First-principles data

## chalcopyrite CuBS2
r2SCAN meta-GGA results
band gap's slope at 300 K: -0.23 meV/K
band gap's zero point shift: -92 meV
band gap's shift at 300 K: -134 meV
band gap's change from 0 to 300 K: -42 meV
mean electronic permittivity: 7.80

## zinc-blende gallium phosphide
r2SCAN meta-GGA results
band gap's slope at 300 K (by thermal expansion): 0.02 meV/K
band gap's zero point shift (by thermal expansion): 8 meV
band gap's shift at 300 K (by thermal expansion): 11 meV

## monoclinic ordered In0.75Ga0.25N (space group Cm)
r2SCAN meta-GGA results
band gap's slope at 300 K (by vibrations at a fixed lattice): -0.19 meV/K
band gap's zero point shift (by vibrations at a fixed lattice): -88 meV
band gap's shift at 300 K (by vibrations at a fixed lattice): -123 meV

## tetragonal ordered Ge0.25Si0.75 (space group P-4m2)
r2SCAN meta-GGA results
band gap's slope at 300 K: -0.19 meV/K
band gap's zero point shift: -42 meV
band gap's shift at 300 K: -77 meV
band gap's change from 0 to 300 K: -35 meV
mean electronic permittivity: 12.30

## rhombohedral NaErS2 (space group R-3m)
r2SCAN meta-GGA results
remark: 4f levels left out
band gap's slope at 300 K (by vibrations at a fixed lattice): -0.47 meV/K
band gap's zero point shift (by vibrations at a fixed lattice): -168 meV
band gap's shift at 300 K (by vibrations at a fixed lattice): -248 meV

## Ba2ZnWO6 (space group Fm-3m)
r2SCAN meta-GGA results
band gap's slope at 300 K: -0.53 meV/K
band gap's zero point shift: -469 meV
band gap's shift at 300 K: -544 meV
band gap's change from 0 to 300 K: -75 meV
mean electronic permittivity: 4.60

## tetragonal AgCuCdSiTe4 (space group I-4)
r2SCAN meta-GGA results
band gap's slope at 300 K (by thermal expansion): -0.08 meV/K
band gap's zero point shift (by thermal expansion): -13 meV
band gap's shift at 300 K (by thermal expansion): -27 meV

## zinc-blende aluminum arsenide (space group F-43m)
r2SCAN meta-GGA results
band gap's slope at 300 K: -0.37 meV/K
band gap's zero point shift: -74 meV
band gap's shift at 300 K: -148 meV
band gap's change from 0 to 300 K: -74 meV
mean electronic permittivity: 8.20
experimental value: electronic permittivity = 8.16